Computed values

Calculations on barium aluminum tantalate (Fm-3m) with revPBE yield an energy of formation of -2.81 eV per atom.

With r2SCAN meta-GGA, we obtain for the (110) tantalum phosphide surface (I4_1md) (3.5 Å film) a calculated band gap of 0.00 eV. Measurements on bulk TaP (I41md) find a band gap of 0 eV (metallic, no gap).

With DFT (PBE), we obtain for the (010) ordered WGe0.5Si1.5 surface (Amm2) (6.9 Å film) a mean distance to the nearest neighbour of 2.543 Å, a distance between the film's outermost nuclei of 5.189 Å and a shortest distance between two atoms of 2.478 Å.

With r2SCAN meta-GGA, we obtain for Pb2FeTaO6 (P4/mmm) (remark: not the ground state; doubtful) a volume of 12.8 Å³ per atom.

With DFT-LDA, we obtain for a neutral As-on-Ga antisite (next to 3 P and 1 Sb) in Ga3PAsSb (P3m1) (24-atom cell) a mean outward shift of the defect site's first shell of neighbours of 0.102 Å and a largest shift of a host atom of 0.128 Å.

With DFT-LDA, we obtain for the (010) surface of barium zinc arsenide (BaZn2As2) (Pnma) (8.4 Å film) an ionization potential of 3.96 eV.

Calculations on C substituting for Ge in GeSi5 (P-1) (1 in 4) with HSE06 hybrid DFT yield a calculated widest gap near the Fermi level of 0.569 eV and a calculated gap between filled and empty levels of 0.569 eV.

With HSE06@PBE, we obtain for a neutral missing Se atom (site 1 of 7) in ordered MoS0.25Se1.75 (P3m1) (36-atom cell) a calculated widest gap near the Fermi level of 0.858 eV and a calculated gap between filled and empty levels of 0.858 eV.

Calculations on the (0001) surface of WSn2 intermetallic (P6_222) (12.5 Å film) with WC (remark: doubtful: it includes the strain energy of another functional's geometry) yield a surface energy of 1.04 J/m².

With PET-MAD-S 1.6+D3(BJ) (machine-learned potential), we obtain for Ge3Hf3N8 (C2) a shear modulus (Hill average) of 39.76 GPa, a Young's modulus (Hill average) of 109.8 GPa, a highest zone-centre vibration of the computed cell of 866.1 cm⁻¹, a Poisson's ratio (Hill average) of 0.381, a longitudinal speed of sound in a polycrystal of 4.979 km/s and a transverse speed of sound in a polycrystal of 2.180 km/s.

Calculations on a neutral Ti vacancy (site 3 of 3) in HfTi3Si4 (Pm) (32-atom cell, from the pure elements) with revTPSS (remark: doubtful: it includes the strain energy of another functional's geometry) yield a defect formation energy of 3.67 eV.

With DFT (PBE), we obtain for the (110) surface of MnZn (Pm-3m) (17.0 Å film) (remark: not the ground state) a net moment of 1.54 μB per atom.

With rigid-ion Morse (force field), we obtain for the (0001) surface of α-quartz GeO2 (P3221) (5.8 Å film) a surface energy of 2.29 J/m².

Calculations on a neutral missing W atom (next to 6 Se) in WMoSe3Te (P3m1) (36-atom cell, from the pure elements) with DFT (PBE) (remark: doubtful: it includes the strain energy of another functional's geometry) yield a defect formation energy of 4.49 eV.

Calculations on the (11-20) w-boron nitride surface (7.6 Å film) with revPBE yield an ionization potential of 6.50 eV.

Calculations on a neutral Ga vacancy in GaAl2PAs2 (P3m1) (24-atom cell) with DFT (PBEsol) yield a mean outward shift of the defect site's first shell of neighbours of -0.191 Å and a largest shift of a host atom of 0.205 Å.

With PET-OMat-S (machine-learned potential), we obtain for Pd2GeSi (Pmn21) a bulk modulus of 134 GPa.

Calculations on the (010) surface of W5Mo intermetallic (Cmmm) (6.7 Å film) with r2SCAN meta-GGA yield a density of states within about 0.2 eV of the Fermi level of 0.830 states/eV per atom.

With PBE+D3(BJ), we obtain for a freestanding sheet of WMoS2Se2 (Cm) (2 layers) (remark: doubtful) a mean electron mass of 0.54 electron masses.

With r2SCAN meta-GGA, we obtain for the (100) surface of calcium palladium arsenide (CaPd2As2) (I4/mmm) (8.6 Å film) a work function of 4.17 eV.

Calculations on InAlO3 (Cm) with rSCAN yield a mean electron mass of 0.29 electron masses.

With DFT (PBE), we obtain for Hf2Al3NbC6 (C2) a density of 7.489 g/cm³, a mean distance to the nearest neighbour of 2.199 Å, a lattice constant a of 5.502 Å, a lattice constant b of 9.416 Å, a lattice constant c of 5.481 Å and a β of the conventional cell of 109.7 °.

Calculations on a (111) surface slab of Ni3Ga intermetallic (about 8 Å thick) with DFT (PBEsol) (remark: doubtful) yield a density of states within about 0.2 eV of the Fermi level of 1.022 states/eV per atom.

With DFT (PBE), we obtain for ordered MoS1.25Te0.75 (Pm) a calculated band gap of 0.20 eV.

With DFT (PBEsol), we obtain for a neutral missing B atom (site 2 of 2) in magnesium scandium boride (MgScB4) (Pmmm) (24-atom cell) a mean outward shift of the defect site's first shell of neighbours of 0.163 Å and a largest shift of a host atom of 0.172 Å.

Calculations on CdHgZn2Se3S (Pm) with DFT (PBEsol) yield an energy of formation of -0.51 eV per atom.

With DFT (PBE), we obtain for a neutral S vacancy in CuGaSSe (I212121) (32-atom cell) a mean outward shift of the defect site's first shell of neighbours of 0.124 Å and a largest shift of a host atom of 0.708 Å.

Calculations on Mg2LuB6 (Cmmm) with DFT (PBEsol) yield a volume of 10.0 Å³ per atom.

Calculations on the (100) surface of tetragonal ZrOS (P4/nmm) (10.7 Å film) with r²SCAN+D3(BJ)-ATM yield an electron affinity of 4.29 eV.

With PBE+D3(BJ), we obtain for a sheet of Y2BNBr2 (Cm) (2 layers) a calculated band gap of 0.00 eV.

With rev-vdW-DF2, we obtain for a freestanding sheet of SnGeSb4Te8 (P2/m) (2 layers) an electron affinity of 4.44 eV.

With HSE06@PBE, we obtain for LiBGeO4 (I-4) a calculated band gap of 6.42 eV.